Calculated properties

| formula | space group | lab value | method | volume [Å³/atom] |
|---|---|---|---|---|
| KNbO₃ | P6₃/mmc | KNbO3 (P4mm): volume 12.98 Å³/atom (diffraction) | DFT (r2SCAN) | 13.7 |